DFT results

With rev-vdW-DF2, we obtain for D022 NbAl3 (I4/mmm) a formation enthalpy of -0.42 eV atom⁻¹.

Calculations on Cs2ZnGe3Te8 (P212121, orthorhombic) with HSE06, corrected for spin-orbit coupling yield a formation enthalpy of -0.50 eV atom⁻¹.

Calculations on cubic caesium silver indium chloride with GGA-PBEsol yield a formation enthalpy of -1.45 eV atom⁻¹.

With vdW-DF3-opt2, we obtain for magnesium metasilicate ilmenite a formation enthalpy of -2.91 eV atom⁻¹. Measurements on MgSiO3 (R-3) find a formation enthalpy of -1509 kJ/mol (akimotoite, 298 K).

With vdW-DF2, we obtain for rock-salt rubidium hydride (Fm-3m, #225) a formation enthalpy of -0.32 eV atom⁻¹. Experimentally, it has a formation enthalpy of -52.3 kJ/mol (single crystal, 298 K).

Calculations on YNaTe$_{4}$O$_{10}$ (P4$_{2}$/nbc, #133) with PBE0 yield a formation enthalpy of -1.58 eV atom⁻¹.

With LAK, we obtain for C15 Pt$_{2}$Pr a formation enthalpy of -1.06 eV atom⁻¹.

With PET-OMat (a learned potential that was trained on PBE), at its own relaxed structure and not DFT's, we obtain for rock-salt europous oxide a formation enthalpy of -2.80 eV atom⁻¹. Experiment gives it a formation enthalpy of -590 kJ/mol.

With optB86b-vdW, we obtain for Rh$_{2}$GdSi$_{2}$ (I4/mmm, #139) a formation enthalpy of -1.10 eV atom⁻¹.

With r2SCAN+rVV10, corrected for spin-orbit coupling, we obtain for CsCl-type CsI (Pm-3m) a formation enthalpy of -1.79 eV atom⁻¹. When it is measured, the formation enthalpy is -346.6 kJ/mol (298 K).

Calculations on Al$_{3}$Ni$_{2}$Ce (P6/mmm, #191) with vdW-DF3-opt2 yield a formation enthalpy of -0.60 eV atom⁻¹.

Calculations on antiferroelectric potassium cyanide with SCAN yield a formation enthalpy of -0.38 eV atom⁻¹. Experimentally, KCN (Fm-3m) has a formation enthalpy of -112.5 kJ/mol (298 K).

Calculations on NdAlGe (I41md) with r2SCAN+D4 yield a formation enthalpy of -0.79 eV atom⁻¹.

With PET-OMATPES (a learned potential that was trained on r2SCAN), at its own relaxed structure and not DFT's, we obtain for tantalum(V) chloride (C2/m, #12) a formation enthalpy of -1.58 eV atom⁻¹. In experiments on it, the formation enthalpy is -857 kJ/mol (298 K).

With PET-OMATPES (a learned potential that was trained on r2SCAN), at its own relaxed structure and not DFT's, we obtain for NiLu (Pnma, #62) a formation enthalpy of -0.49 eV atom⁻¹. When NiLu (Pnma) is measured, the formation enthalpy is -94.59 kJ/mol (powder, high-temperature direct synthesis calorimetry).

With r2SCAN+rVV10, we obtain for brunogeierite (iron(II) orthogermanate) a formation enthalpy of -1.59 eV atom⁻¹.